Calculated properties

GGA-PBEsol run on B2 RuSi (110) surface, film thickness 8.2 Å finished: mean nearest-neighbor separation = 2.469 Å, height difference between the highest and lowest nuclei in the film = 6.225 Å, shortest interatomic distance = 2.421 Å
LAK run on SnSi2Ge3 (Pmn21) (remark: doubtful: it includes the strain energy of another functional's geometry) finished: E_f = 0.10 eV/atom
r²SCAN run on SnSiGe2O8 (C2) finished: total (electronic + ionic) dielectric constant = 5.4
GGA-PBE run on TiAs (P63/mmc), substitutional Pb on the As site (site 2 of 2), substitution level 1/16 finished: a-axis length = 3.675 Å, unit cell dimension c = 12.15 Å, average bond length at the dopant site (6 nearest neighbors) = 2.828 Å, per-atom volume change ΔV/V_0 = 1.772 %
GGA-PBE run on anti-NiAs-type NbN (10-10) surface, film thickness 10.3 Å finished: work function = 3.69 eV; vs experiment: NbN (phase not stated): work function 3.92 eV
GFN1-xTB (tight binding) run on Si (Cmcm) finished: cell volume per atom = 22.0 Å3/atom; vs experiment: Si (Fd-3m): volume 20.02 Å³/atom (300 K, diffraction)
rev-vdW-DF2 run on ZnTi4As4Se (001) surface (I4/mmm), film thickness 10.1 Å finished: average DOS within approximately ±0.2 eV of the Fermi level = 0.737 states/eV per atom
r²SCAN run on CSi7 (P-4m2), neutral missing C atom, 32-atom cell, C-rich growth conditions finished: defect formation energy = 0.98 eV
DFT-LDA run on zinc-blende CdTe (F-43m), (110) surface, 9.4 Å film finished: valence band maximum below the vacuum level = 5.48 eV; vs experiment: ionisation energy 5.8 eV ((110) face)
r2SCAN+D4 run on Bi2InSb3Te9 (Cm), sheet, layer count 1 (remark: doubtful) finished: valence band maximum below the vacuum level = 5.29 eV
r2SCAN+rVV10 run on Heusler MnCo2Si (Fm-3m), (110) surface, 3.9 Å film finished: average DOS within approximately ±0.2 eV of the Fermi level = 0.732 states/eV per atom, spin polarization near the Fermi level = -17.26 %, maximum local spin moment = 3.531 Bohr magnetons
GGA-PBE run on MgZnO2 (11-20) surface (R-3m), film thickness 6.1 Å finished: valence band maximum below the vacuum level = 4.95 eV